Calculated properties

mBEEF run on Zr2Pd2InBi (I-42d) finished: directional harmonic mean hole mass ⟨1/mh*⟩⁻¹ = 0.574 mₑ
PET-OMat-S (machine-learned potential) run on cubic LiScPdGe (P4̄3m, no. 215) finished: speed of sound (shear waves, polycrystal) = 2.356 km s⁻¹, Debye temperature from elastic constants = 308.3 K
PET-OMat-S (machine-learned potential) run on HfAl8 (I4/mmm) finished: E_f = -0.09 eV per atom
HSE06 run on monoclinic Ag₂ZnSnSe₃Te (Cm, no. 8) finished: electron effective mass m* = 0.09 mₑ
r2SCAN run on L12 uranium trialuminide, +1.5% uniaxial strain along [001] (remark: not the ground state; doubtful) finished: lowest q = 0 optical phonon frequency ν_opt (minus sign if imaginary) = 160.3 cm^-1
HSE06+D3(BJ) run on triclinic C₁₀H₁₄O₄Pt (P1̄, no. 2), at 4 GPa finished: mean atomic volume = 7.7 Å³ per atom [experiment: C10H14O4Pt (P-1) at ambient pressure: volume 9.54 Å³/atom (200 K, diffraction)]
PET-OMAD-S (machine-learned potential) run on Ga3SbAs2 (I-4m2) finished: mean atomic volume = 24.6 Å³ per atom
PET-MAD-S 1.6 (machine-learned potential) run on orthorhombic TiNb₂Mo₃ (Cmmm, no. 65), +1.5% biaxial strain in the (010) plane, other dimensions held finished: total energy per atom referenced to zero strain = 7.576 meV per atom, average in-plane stress (σxx + σyy)/2 (tensile > 0) = 4.785 GPa
r2SCAN run on hexagonal Cr₄NiGaC₂ (P6̄m2, no. 187), +0.75% uniaxial strain along [11-20] finished: mean atomic volume = 10.6 Å³ per atom
PET-OMat-S (machine-learned potential) run on rhombohedral Ga₆Se₃S₂ (R3̄m, no. 166) finished: C44 = 24.09 GPa, polycrystalline Poisson's ratio ν (Hill average) = 0.287, polycrystalline P-wave velocity = 3.669 km s⁻¹, speed of sound (shear waves, polycrystal) = 2.006 km s⁻¹, Debye temperature from elastic constants = 241.8 K
PBEsol run on tetragonal Pd₂Pt₃Ni₂ (I4mm, no. 107) finished: average DOS within approximately ±0.2 eV of the Fermi level = 1.714 states/eV per atom, electron spin polarization in an energy window around EF = -23.57 %, largest local spin magnetic moment μ_spin = 0.733 Bohr magnetons
r2SCAN-L run on hexagonal Zr₆FeBi₂ (P6̄2m, no. 189) finished: mean atomic volume = 22.1 Å³ per atom
rMS-RPBEl run on orthorhombic MnFe₄Pt₃Co₄ (Pmmm, no. 47) finished: total magnetic moment per atom = 1.95 Bohr magnetons per atom
SevenNet-l3i5 (machine-learned potential) run on tetragonal K₂SeF₂Cl₄ (I4/mmm, no. 139) finished: mean atomic volume = 25.5 Å³ per atom
PBEsol run on orthorhombic FeCo₃B₄ (Pmm2, no. 25) finished: E_f = -0.46 eV per atom
MACE-MPA-0 (machine-learned potential) run on orthorhombic ZrTa₃Si₂ (Fmm2, no. 42) finished: E_f = -0.60 eV per atom
PBEsol+D3(BJ) run on montroydite (mercury(II) oxide), +1.5% uniaxial strain along [100] (remark: doubtful: it relaxed to a cell whose proportions differ from the given one's by over 8%) finished: mean atomic volume = 14.3 Å³ per atom [experiment: unstrained HgO (Pnma): volume 16.07 Å³/atom (diffraction)]
PBE+U run on monoclinic Na₅TlFeO₄ (Cc, no. 9) finished: E_f = -1.32 eV per atom
HISS run on Co2Ru2GeSi (P4mm) (remark: doubtful: the cell isn't fully relaxed) finished: total magnetic moment per atom = 0.98 Bohr magnetons per atom
HSE06+D3(BJ) run on Y2OS2 (P4/nmm) (remark: without LO-TO splitting) finished: maximum zone-center phonon frequency (no LO-TO splitting) = 571 cm^-1
PBEsol run on orthorhombic ordered Cd₀.₅Mg₀.₅Se₀.₈₇₅Te₀.₁₂₅ (Pmm2, no. 25) finished: E_f = -0.84 eV per atom
PET-OMat-S (machine-learned potential) run on orthorhombic TiMoNiGa₅ (Pmm2, no. 25) finished: bulk modulus K = 120 GPa
PET-OMat-S (machine-learned potential) run on tetragonal Fe₆ZnGe (P4/mmm, no. 123) (remark: without LO-TO splitting) finished: maximum zone-center phonon frequency (no LO-TO splitting) = 279 cm^-1
PBEsol run on monoclinic BaAuAg (C2/m, no. 12), -0.75% uniaxial strain along [100] finished: mean atomic volume = 27.4 Å³ per atom
r2SCAN run on α-strontium metasilicate, +2.4% uniaxial strain along [010] finished: total energy per atom referenced to zero strain = 2.019 meV per atom, uniaxial stress σ (positive in tension) = 1.965 GPa
r2SCAN run on cubic Ag₄PbBi (F4̄3m, no. 216) finished: average DOS within approximately ±0.2 eV of the Fermi level = 0.368 states/eV per atom
HSE06 run on PbBi2O4 (C2/m) (remark: doubtful) finished: electron effective mass m* = 0.59 mₑ
PBEsol+SOC run on Sm2ZnSi (P4/mmm) finished: total magnetic moment per atom = 2.89 Bohr magnetons per atom
PBEsol run on Sc4P3Bi (Pm-3m), on the lattice of Y4P3Bi finished: VRH shear modulus G = 35.22 GPa, E_VRH = 82.17 GPa, C11 = 86.14 GPa, C12 = 18.55 GPa, C44 = 36.20 GPa, polycrystalline Poisson's ratio ν (Hill average) = 0.167
r2SCAN+D4 run on CuInSbO4 (Imma) finished: average DOS within approximately ±0.4 eV of the Fermi level = 0.226 states/eV per atom
PBEsol run on rhombohedral V₃Cr₃Sb₂ (R32, no. 155), at 10 GPa finished: mean atomic volume = 13.2 Å³ per atom
PET-OMat-S (machine-learned potential) run on trigonal KYCoCl₆ (P312, no. 149) finished: E_f = -1.85 eV per atom